Q: What does DFT-PBE give for Tl2Al in I4/mmm?
A: The ρ is 8.984 g/cm^3, the ⟨dNN⟩ is 3.194 Å, the lattice constant a is 3.348 Å, the c-axis length is 14.37 Å and the average Tl-site bond length (13 nearest neighbors) is 3.494 Å.

Q: What does PBE+D3(BJ) give for InAlB2N4 in P3m1?
A: The ρ is 4.252 g/cm^3, the ⟨dNN⟩ is 1.803 Å, the lattice constant a is 2.650 Å, the c-axis length is 14.10 Å and the average In-site bond length (3 nearest neighbors) is 2.413 Å.

Task: estimate the DFT-PBEsol result for Al2B3P5 in R3m.
Answer: ρ 2.695 g/cm^3, ⟨dNN⟩ 2.042 Å, lattice constant a 3.432 Å, c-axis length 43.72 Å and average distance from the P site to its first coordination shell 2.036 Å

Task: estimate the DFT-PBE result for Mn3Au3O8 in R32.
Answer: ρ 8.046 g/cm^3, ⟨dNN⟩ 1.961 Å, lattice constant a 7.996 Å and average Mn-site bond length (4 nearest neighbors) 1.934 Å

Q: What does DFT-PBEsol give for CaNi2P2 in I4/mmm?
A: The ρ is 5.269 g/cm^3, the ⟨dNN⟩ is 2.399 Å, the lattice constant a is 3.865 Å, the c-axis length is 9.258 Å and the average Ca-site bond length (16 nearest neighbors) is 2.990 Å.
Experimentally, it has a = 3.916, c = 9.363 Å.

Q: What does DFT-PBE give for LaLuS3 in P2_1/m?
A: The ρ is 5.502 g/cm^3, the ⟨dNN⟩ is 2.737 Å, the lattice constant a is 6.887 Å, the b is 4.254 Å, the c-axis length is 8.484 Å and the average distance from the S site to its first coordination shell is 2.791 Å.

Q: What does DFT-PBEsol give for LuGa2AlO6 in Cm?
A: The ρ is 6.265 g/cm^3, the ⟨dNN⟩ is 1.872 Å, the lattice constant a is 10.93 Å, the b is 3.293 Å, the c-axis length is 6.763 Å and the interaxial angle β in the conventional cell is 107.8 °.

Q: What does DFT-PBEsol give for dicopper selenide in R-3m?
A: The ρ is 5.718 g/cm^3, the ⟨dNN⟩ is 2.308 Å, the lattice constant a is 7.156 Å, the c-axis length is 8.097 Å and the average Se-site bond length (4 nearest neighbors) is 2.313 Å.
In experiments on it, a = 4.123, c = 20.449 Å (α, hexagonal axes, structure disputed). In experiments on Cu2Se (α, Fm-3m), the density is 7.1 g/cm³.

Task: estimate the DFT (LDA) result for Sr2HfPbO6 in Fm-3m.
Answer: ρ 7.814 g/cm^3, ⟨dNN⟩ 2.206 Å, lattice constant a 8.235 Å and average Pb-site bond length (6 nearest neighbors) 2.097 Å

Q: What does DFT-PBEsol give for PtIrGeSi in Pm?
A: The ρ is 13.39 g/cm^3, the ⟨dNN⟩ is 2.438 Å, the lattice constant a is 5.509 Å, the b is 3.600 Å, the c-axis length is 6.103 Å and the interaxial angle β in the conventional cell is 90.19 °.

Task: estimate the PBE+D3(BJ) result for Sn4Se5Te3 in P3m1.
Answer: ρ 6.514 g/cm^3, ⟨dNN⟩ 2.900 Å, lattice constant a 3.926 Å, c-axis length 23.92 Å and average Sn-site bond length (6 nearest neighbors) 2.925 Å

Q: What does PBE+D3(BJ) give for WTiS3Se in P3m1?
A: The ρ is 6.119 g/cm^3, the ⟨dNN⟩ is 2.444 Å, the lattice constant a is 3.240 Å, the c-axis length is 24.29 Å and the average Ti-site bond length (6 nearest neighbors) is 2.464 Å.